DFT results

When TlY2CuS4 (Cmcm) is calculated with GGA-PBEsol, the cell volume per atom is 22 Å³/atom.
When palladium diphosphide (C2/c) ((001) biaxial strain, ε = +0.5%) is calculated with LDA, the cell volume per atom is 16 Å³/atom.
When Ca3Mg3Gd2 (R-3m) (-1.2% biaxial strain in the (0001) plane) is calculated with GGA-PBEsol, the cell volume per atom is 30 Å³/atom.
When NaAuClI (Pmm2) is calculated with PBE+D3(BJ), the cell volume per atom is 27 Å³/atom.
When titanium dioxide-II (Pbcn) ((010) biaxial strain, ε = +1.5%) is calculated with GGA-PBE, the cell volume per atom is 11 Å³/atom. Measurements on unstrained TiO2 (P42/mnm) find a volume of 10.38 Å³/atom (diffraction).
We ran vdW-DF-cx on TaMo (Pm-3m) (+1.5% biaxial strain in the (111) plane) and found that its cell volume per atom is 17 Å³/atom.
We ran r²SCAN on Ge3SeTe2 (C2/m) and found that its cell volume per atom is 25 Å³/atom.
When antifluorite dirhodium phosphide is calculated with MACE-MPA-0 (machine-learned potential), the cell volume per atom is 14 Å³/atom. In experiments on it, the volume is 13.90 Å³/atom (diffraction).
We ran GGA-PBE on AlAg (R-3m) and found that its cell volume per atom is 17 Å³/atom.
When Ta2NbP3 (Pmc21) is calculated with MACE-MPA-0 (machine-learned potential), the cell volume per atom is 16 Å³/atom.
When ordered Lu2CTe0.5Se0.5 (R3m) is calculated with r²SCAN+D3(BJ), the cell volume per atom is 25 Å³/atom.
We ran GGA-PBE on GaAl2N3 (Immm) (+1% biaxial strain in the (001) plane) and found that its cell volume per atom is 9 Å³/atom.
We ran PET-OMat-S (machine-learned potential) on HfTiN (Pmn2_1) ([010] axis strained uniaxially by -1.6%) and found that its cell volume per atom is 14 Å³/atom.
When WMoIrAg (Pmm2) ([100] axis strained uniaxially by +1.6%) is calculated with LDA, the cell volume per atom is 15 Å³/atom.
We ran GGA-PBEsol on B31 nickel monosilicide and found that its cell volume per atom is 12 Å³/atom. Measurements on NiSi (Pnma) find a volume of 12.15 Å³/atom (diffraction).
We ran LDA on Nb3Mo3Al2 (Pmm2) and found that its cell volume per atom is 16 Å³/atom.
We ran PET-MAD-S 1.6 (machine-learned potential) on beta-quartz silica (at 10 gigapascals) and found that its cell volume per atom is 13 Å³/atom. Measurements on SiO2 (P6222) at ambient pressure find a volume of 13.23 Å³/atom (diffraction).
When B2 YZn (at 4 gigapascals) is calculated with r²SCAN, the cell volume per atom is 21 Å³/atom. In the lab, YZn (Pm-3m) at ambient pressure shows a volume of 22.56 Å³/atom (diffraction).
We ran r²SCAN on silver and found that its cell volume per atom is 17 Å³/atom. Measurements on it find a volume of 16.87 Å³/atom (diffraction).
When VCo2Si6 (P-3m1) is calculated with GGA-PBEsol, the cell volume per atom is 13 Å³/atom.
When KLaTi2O6 (Fm-3m) is calculated with SevenNet-0 (machine-learned potential) (remark: doubtful: the cells may differ in a second way, such as a distortion that only some of them made, so their differences needn't come from the stated change), the cell volume per atom is 12 Å³/atom.
We ran PET-MAD-S 1.6+D3(BJ) (machine-learned potential) on ZnSe (P4/nmm) (-3% biaxial strain in the (001) plane) and found that its cell volume per atom is 22 Å³/atom. As measured, unstrained ZnSe (F-43m) has a volume of 22.76 Å³/atom (diffraction).
We ran r²SCAN on PtAu (P-6m2) ([0001] axis strained uniaxially by -1%) and found that its cell volume per atom is 16 Å³/atom.
We ran PET-OMat-S (machine-learned potential) on ordered W0.5Mo0.5Ge0.25Si1.75 (P4mm) ((001) biaxial strain, ε = -2.4%) and found that its cell volume per atom is 13 Å³/atom.
When Li4AuInSn2 (R-3m) is calculated with PET-MAD-S 1.6 (machine-learned potential), the cell volume per atom is 18 Å³/atom.
When Ti2NbN3 (P-3m1) ((0001) biaxial strain, ε = -1.5%) is calculated with GGA-PBE, the cell volume per atom is 10 Å³/atom.
When rock-salt potassium bromide is calculated with PET-OMat-S+D3(BJ) (machine-learned potential), the cell volume per atom is 35 Å³/atom. Experiment gives it a volume of 35.94 Å³/atom (diffraction).
We ran PBE+D3(BJ) on 3R-MoS2 (R3m) (at 1 GPa) and found that its cell volume per atom is 17 Å³/atom. In the lab, MoS2 (R3m) at ambient pressure shows a volume of 17.73 Å³/atom (diffraction).
When SnGe5 (C2/m) is calculated with LDA, the cell volume per atom is 24 Å³/atom.
When Sc2GeSiO7 (Cm) is calculated with r²SCAN+D3(BJ)-ATM, the cell volume per atom is 12 Å³/atom.
We ran SevenNet-l3i5 (machine-learned potential) on ScYAl2O6 (P-3m1) ((11-20) biaxial strain, ε = -0.8%) and found that its cell volume per atom is 11 Å³/atom.
We ran AM05 on zinc tin nitride (R3m) and found that its cell volume per atom is 14 Å³/atom.